{"formula": "CdO", "sg": "#225", "xc": "PBEsol", "bulk modulus [GPa]": 146, "expt.": "bulk modulus = 140 GPa"}
{"formula": "NaBaHgSb", "sg": "#216", "xc": "r²SCAN", "bulk modulus [GPa]": 28}
{"formula": "Mg₃CoAu₂", "sg": "#123", "xc": "PET-OMat-S (machine-learned potential)", "bulk modulus [GPa]": 83}
{"formula": "Cd₃HgSSe₃", "sg": "#156", "xc": "r²SCAN", "bulk modulus [GPa]": 53}
{"formula": "MoAu₂", "sg": "#63", "xc": "EAM (force field)", "bulk modulus [GPa]": 152}
{"formula": "KBa₂PtO₆", "sg": "#123", "xc": "SevenNet-0 (machine-learned potential)", "bulk modulus [GPa]": 74}
{"formula": "Ba₃Ag₂Bi₄", "sg": "#12", "xc": "r²SCAN", "bulk modulus [GPa]": 33}
{"formula": "Hf3Zr2NbN6", "sg": "P3m1", "xc": "PET-OMAD-S (machine-learned potential)", "bulk modulus [GPa]": 248}
{"formula": "TiMo2AlC2", "sg": "P63/mmc", "xc": "HSE06", "bulk modulus [GPa]": 245}
{"formula": "Ba₂AlGeP", "sg": "#11", "case": "fixed Ba₂AlSnP cell", "xc": "r²SCAN", "bulk modulus [GPa]": 22}
{"formula": "ZrTi₄Te₁₀", "sg": "#164", "xc": "r2SCAN+D3(BJ)", "bulk modulus [GPa]": 32}
{"formula": "Mg₂HgCdTe₄", "sg": "#156", "xc": "HSE06", "bulk modulus [GPa]": 39}
{"formula": "HgZn₅Se₂Te₄", "sg": "#156", "xc": "PET-MAD-S 1.6 (machine-learned potential)", "bulk modulus [GPa]": 49}
{"formula": "Sc₂ZrPd", "sg": "#123", "xc": "PBEsol", "bulk modulus [GPa]": 92}
{"formula": "LuZrBi", "sg": "#129", "xc": "PBEsol", "bulk modulus [GPa]": 83}
{"formula": "NbZr₂Te₃SSe₂", "sg": "#8", "xc": "r2SCAN+D3(BJ)", "bulk modulus [GPa]": 31}
{"formula": "Hf3Pt2NiSi3", "sg": "P3m1", "xc": "PET-OMat-S (machine-learned potential)", "bulk modulus [GPa]": 147}
{"formula": "rock-salt TaN", "xc": "PET-OMAD-S (machine-learned potential)", "bulk modulus [GPa]": 374, "expt.": "TaN (P-6m2): bulk modulus = 369 GPa (powder, synchrotron XRD in a diamond anvil cell to 41 GPa)"}
{"formula": "SrFe₂O₄", "sg": "#74", "xc": "PBEsol", "bulk modulus [GPa]": 127}
{"formula": "Hf4Si2CP", "sg": "P-3m1", "xc": "HSE06", "bulk modulus [GPa]": 156}
{"formula": "Cd₆ZnS₂Se₅", "sg": "#160", "xc": "PET-OMat-S (machine-learned potential)", "bulk modulus [GPa]": 48}
{"formula": "Na2ZrF6", "sg": "P-31m", "xc": "PET-MAD-S 1.6 (machine-learned potential)", "bulk modulus [GPa]": 48}
{"formula": "CuInTe₂", "sg": "#122", "xc": "r²SCAN", "bulk modulus [GPa]": 49, "expt.": "bulk modulus = 45.4 GPa (chalcopyrite)"}
{"formula": "Au4Li3", "sg": "Immm", "xc": "SevenNet-l3i5 (machine-learned potential)", "bulk modulus [GPa]": 63}
{"formula": "Ba2MgBi2", "sg": "Cmc21", "xc": "PET-OMat-S (machine-learned potential)", "bulk modulus [GPa]": 25}
{"formula": "Nb₃Si₂", "sg": "#127", "xc": "SG4", "bulk modulus [GPa]": 208}
{"formula": "Ti₄IrAl₅", "sg": "#123", "xc": "MACE-MPA-0 (machine-learned potential)", "bulk modulus [GPa]": 135}
{"formula": "Ga₄As₃Sb", "sg": "#215", "xc": "WC", "bulk modulus [GPa]": 62}
{"formula": "Hf₆SnSi", "sg": "#200", "case": "fixed Hf₆WSi cell", "xc": "PET-OMAD-S (machine-learned potential)", "bulk modulus [GPa]": 126}
{"formula": "Ta₂Nb₅", "sg": "#12", "xc": "SevenNet-0 (machine-learned potential)", "bulk modulus [GPa]": 179}
{"formula": "CuTlS₂", "sg": "#115", "xc": "WC", "bulk modulus [GPa]": 64}
{"formula": "Co2Pt5Ni3", "sg": "C2/m", "xc": "PET-OMat-S (machine-learned potential)", "bulk modulus [GPa]": 196}